r²SCAN predicts that dititanium nitride (#58) (on the lattice of Hf2N) (remark: without LO-TO splitting) has a top optical phonon of 418 cm-1.

r²SCAN predicts that YNaSTe (#65) has a density of 4.258 g/cm³, a mean distance to the nearest neighbour of 2.856 Å, a lattice constant a of 9.173 Å, a lattice constant b of 10.99 Å, a lattice constant c of 4.203 Å and a mean distance from Te to its 7 nearest neighbours of 3.143 Å.

SevenNet-0+D3(BJ) (machine-learned potential) gives Hg7Se6Te (#160) (at 1.5 GPa) a volume of 29.5 Å³/atom.

Measurements on unstrained PtS (P42/mmc) find a volume of 18.36 Å³/atom (diffraction). optB86b-vdW gives tetragonal platinous sulfide (-2.4% biaxial strain in the (110) plane) a volume of 18.6 Å³/atom.

HSE gives TaRh5 (#189) an energy of formation of -0.45 eV/atom.

PET-OMAD-S+D3(BJ) (machine-learned potential) predicts that Na2BrCl (#123) (3 + 3 superlattice) has a volume of 22.8 Å³/atom.

Experiment gives ZnS (F-43m) a volume of 19.84 Å³/atom (diffraction). Stillinger-Weber (force field) gives zinc-blende ZnS a volume of 19.7 Å³/atom.

r2SCAN+D3(BJ) predicts that ScBiSb2Se2Te4 (Pm) (+1.5% biaxial strain in the (010) plane) has an energy relative to the unstrained cell of 2.349 meV/atom and a mean in-plane stress, positive in tension of 0.773 GPa.